Simulation summary

L10 FePt [P4/mmm] / r2SCAN meta-GGA / local spin moment on Fe: 3.31 μB [experimental value: ordered moment = 2.8 μB (for Fe, by neutron diffraction, on a bulk sample)]